At the r2SCAN+rVV10 level, AlSbCl8 (space group #63) shows a magnetic moment of 0.00 μB per atom.

According to r2SCAN, Ge3Se4 (space group #12) has a shear modulus of 24 GPa and a Young's modulus of 62 GPa.

According to r2SCAN+rVV10, KCu2VS4 (space group #40) has a formation energy of -0.95 eV per atom.

According to Boltzmann equation in r2SCAN+U, with La's mass set to 40, La2MnTiO6 (space group P21/c) (temperature: 300, grain: 20, mass of: La, mass: 40.0) (remark: without scattering by spins) has a lattice thermal conductivity along b at 300 K by the Boltzmann equation in r2SCAN+U, with one element's mass changed of 3.79 W/(m K), a lattice thermal conductivity along c at 300 K by the Boltzmann equation in r2SCAN+U, with one element's mass changed of 5.23 W/(m K) and a mean lattice thermal conductivity in grains of 20 nm at 300 K by the Boltzmann equation in r2SCAN+U, with one element's mass changed of 2.70 W/(m K).

At the r2SCAN level, Y3WO7 (space group C2221) shows a theoretical least direct gap of 0.30 eV.

At the AMSET without the carriers' screening of phonons (r2SCAN's bands fitted to HSE06's, with spin-orbit coupling) level, AgHgTeCl (space group #55) shows a mobility with 10¹⁹ holes per cm³ at 600 K by AMSET of 7 cm²/(V s).

According to r2SCAN, BaAlF5 (space group P212121) has a bulk modulus of 46 GPa.

According to r2SCAN, the (101) surface plane of calcium scandium oxide (space group #62) has a surface energy of 1.50 J/m².

According to r2SCAN, KHf4Se8 (space group #166) has a plasma frequency along a of 2.67 eV, a plasma frequency along b of 2.67 eV and a plasma frequency along c of 0.26 eV.

At the BSE on r2SCAN level, AsSeS (space group #14) (element: S) shows a depth of the S K edge's first peak under the conduction band by the Bethe-Salpeter equation of 0.1 eV and a linear dichroism of the S K edge of 0.27 Mb.

At the r2SCAN, at 300 K with vibrations level, Na3Si3N5 (space group #2) shows a volume at 300 K with vibrations by r2SCAN of 12.00 Å³ per atom.

According to Boltzmann equation in r2SCAN, Mn3PdS6 (space group #148) has a share of the lattice thermal conductivity that is tunnelling between modes in r2SCAN at 300 K of 10 % and a mean width of the phonons, as a share of their frequency, in r2SCAN at 300 K of 2.5 %.

At the r2SCAN level, MoSn2 (space group #180) shows a bulk modulus of 126 GPa.

Experiment gives MnMoO4 (C2/m) a highest zone-centre phonon of 944 cm⁻¹ (powder, Raman spectroscopy). According to PBEsol, harmonic, α-manganese(II) molybdate (space group #12) has a lowest optical phonon at Γ (negative if imaginary) by PBEsol of 19 cm⁻¹, a highest phonon at Γ without the LO shift by PBEsol of 890 cm⁻¹, a lowest phonon among the waves that double the cell (negative if imaginary) by PBEsol of -38 cm⁻¹, a most imaginary phonon (negative, or 0 if there is none) by PBEsol of -38 cm⁻¹ and a top of the phonon spectrum by PBEsol of 929 cm⁻¹.

At the r2SCAN level, NaHf3N4 (space group #194) shows a shear modulus of 99 GPa and a Young's modulus of 247 GPa.

At the PBE0 level, YAgF4 (space group #123) shows a magnetic moment of 0.00 μB per atom.

According to r2SCAN+rVV10, potassium strontium orthophosphate (space group #62) has a shear modulus of 38 GPa and a Young's modulus of 97 GPa.

At the r2SCANh level, GeV3O9 (space group C2/c) shows a volume of 14.5 Å³ per atom.

According to r2SCAN+rVV10, from the optical spectrum, Sc2CoCuSn2 (space group P3m1) has a plasma energy of the free electrons of 2.09 eV.

According to r2SCAN+rVV10, InSiTe3 (space group #148) has a volume of 31.3 Å³ per atom.

At the r2SCAN level, the (103) surface plane of Fe2Be (space group #140) shows a surface energy of 2.79 J/m².

According to r2SCAN, Tb4Se5 (space group #87) has a coherence length without defects in r2SCAN of 6078 nm, a London penetration depth without defects in r2SCAN of 59 nm, a product of λ and the phonons' mean square energy in r2SCAN of 80 meV² and a logarithmic mean energy of the phonons that couple in r2SCAN of 12.7 meV.

At the r2SCAN level, V3W5 (space group #123) shows a magnetic moment of 0.00 μB per atom.

At the r2SCAN+rVV10 level, Mg2SeS (space group R-3m) (temperature: 300) shows a lattice thermal conductivity along c at 300 K by the Boltzmann equation in r2SCAN of 6.06 W/(m K).